{"compound": "Ta₃Ge₂Si₄", "space_group": "Fmm2", "method": "DFT (r2SCAN)", "ρ [g/cm^3]": 9.816, "mean nearest-neighbor separation [Å]": 2.691, "a-axis length [Å]": 4.679, "unit-cell parameter b [Å]": 14.02, "c-axis lattice parameter [Å]": 8.259, "mean Ta-site bond distance (CN = 10) [Å]": 2.721}
{"compound": "TiSiC2", "space_group": "P3m1", "method": "PET-OMat-S (machine-learned potential)", "remark": "without LO-TO splitting", "top zone-centre optical mode [cm⁻¹]": 821}
{"compound": "HfWO₅", "space_group": "Pmn2₁", "system": "[100] axis strained uniaxially by -1%", "method": "DFT (PBEsol)", "remark": "doubtful", "hole effective mass (harmonic mean over directions) [m_e]": 3.072}
{"compound": "SrYGaO₄", "space_group": "I4mm", "method": "HSE06@PBE", "remark": "doubtful: the pseudopotential, basis or grid may have caused an error", "calculated band-gap energy [eV]": 5.4}
{"compound": "Be₂YNbSi₂", "space_group": "P3̄m1", "system": "biaxially strained by -2% in the (0001) plane", "method": "DFT (PBEsol)", "volume per atom [Å3/atom]": 14}
{"compound": "HfTa3Si4", "space_group": "Pm", "method": "PET-OMat-S (machine-learned potential)", "lowest ω_opt(Γ) (< 0 if imaginary) [cm⁻¹]": 111.6}
{"compound": "WNbO₄", "space_group": "P4̄2₁m", "method": "DFT (PBE)", "density of states within about 0.4 eV of the Fermi energy [states/eV per atom]": 0.384}
{"compound": "fcc Ir", "space_group": "Fm3̄m", "system": "under 3 GPa", "method": "revTPSS", "density of states within about 0.2 eV of the Fermi energy [states/eV per atom]": 0.901, "average electron speed at the Fermi level [10⁵ m/s]": 7.966, "direction-averaged Drude plasma frequency [eV]": 10.74, "direction-averaged ρλ [10⁻¹⁶ Ω m²]": 3.688, "experiment": "Ir (Fm-3m): product of resistivity and mean free path 3.8 10⁻¹⁶ Ω m² (film, 295 K, by Fuchs' model, Fuchs-Sondheimer fit of resistivity against thickness)"}
{"compound": "B1 BaTe", "method": "DFT (r2SCAN)", "volume per atom [Å3/atom]": 44, "experiment": "volume 42.62 Å³/atom (diffraction)"}
{"compound": "B₂Al₂N₃P", "space_group": "Pmm2", "method": "rev-vdW-DF2", "density of states within about 0.2 eV of the Fermi energy [states/eV per atom]": 0.177}
{"compound": "In₂Ga₄P₃As₃", "space_group": "P3m1", "method": "DFT (PBE)", "volume per atom [Å3/atom]": 24}
{"compound": "ordered Sn₀.₅Ge₀.₅O₂", "space_group": "Pnc2", "system": "biaxially strained by +1.5% in the (001) plane", "method": "rigid-ion Morse (force field)", "volume per atom [Å3/atom]": 11}
{"compound": "PdNi3Si4", "space_group": "Pm", "system": "on the lattice of PdNi3Ge4", "method": "DFT (PBEsol)", "density of states within about 0.2 eV of the Fermi energy [states/eV per atom]": 0.302}
{"compound": "ordered BaTe₀.₂₅Se₀.₇₅", "space_group": "Pm3̄m", "method": "DFT-LDA", "E_f [eV/atom]": -2.1}
{"compound": "Hf2Ti3MoN6", "space_group": "Cm", "method": "DFT (PBEsol)", "ρ [g/cm^3]": 9.279, "mean nearest-neighbor separation [Å]": 2.111, "a-axis length [Å]": 13.40, "unit-cell parameter b [Å]": 3.049, "c-axis lattice parameter [Å]": 6.128, "lattice parameter β (conventional cell) [degrees]": 103.4}
{"compound": "La₄O₄SSe", "space_group": "P2/m", "method": "DFT (PBEsol)", "volume per atom [Å3/atom]": 20}
{"compound": "LaY5O9", "space_group": "Cm", "system": "+1.6% biaxial strain in the (001) plane", "method": "DFT (PBE)", "remark": "doubtful", "hole effective mass (harmonic mean over directions) [m_e]": 5.191}
{"compound": "ordered Ba₀.₅Sr₀.₅ZrO₃", "space_group": "Amm2", "method": "RPBE", "E_f [eV/atom]": -3.3}
{"compound": "TiS₂", "system": "freestanding sheet", "method": "PET-OMat-S (machine-learned potential)", "lowest ω_opt(Γ) (< 0 if imaginary) [cm⁻¹]": 54.46}
{"compound": "SbBiO₄", "space_group": "Cmcm", "method": "hybrid DFT (HSE06)", "calculated band-gap energy [eV]": 3.3}
{"compound": "Sn₄Pb₉Si₃", "space_group": "P3m1", "method": "PET-MAD-S 1.6 (machine-learned potential)", "lowest ω_opt(Γ) (< 0 if imaginary) [cm⁻¹]": 12.93}
{"compound": "CdZn9", "space_group": "Amm2", "system": "+0.75% biaxial strain in the (001) plane", "method": "WC", "remark": "doubtful: the k-mesh, or the interpolation on it, may be too coarse", "density of states within about 0.2 eV of the Fermi energy [states/eV per atom]": 0.245}
{"compound": "HfZr₂O₆", "space_group": "C2", "method": "DFT (PBEsol)", "ρ [g/cm^3]": 3.395, "mean nearest-neighbor separation [Å]": 1.945, "a-axis length [Å]": 10.66, "unit-cell parameter b [Å]": 6.189, "c-axis lattice parameter [Å]": 6.772, "lattice parameter β (conventional cell) [degrees]": 90.16}
{"compound": "ordered Ga₀.₅In₀.₂₅Al₀.₂₅P", "space_group": "P3m1", "system": "ordered, space group P3m1, 30% unlike pairs", "method": "DFT (PBEsol)", "E_f [eV/atom]": -0.4}